First-principles data

HSE06 gives DyZnPO [R-3m] (remark: 4f levels left out) a calculated smallest valence-to-conduction band separation at the same k-point of 2.02 eV. HSE06 gives Nb$_{15}$SnSr$_{24}$O$_{64}$ [R3m] a calculated energy band gap of 0.00 eV. r²SCAN gives Mg$_{2}$PN$_{3}$ [Cc] a volume of 10.8 A^3/atom. Experimentally, Mg2PN3 (Cmc21) has a volume of 10.87 Å³/atom (diffraction). r²SCAN gives Ru$_{14}$Zr$_{42}$O$_{14}$N [P1] (NSP calculation) a volume of 16.7 A^3/atom.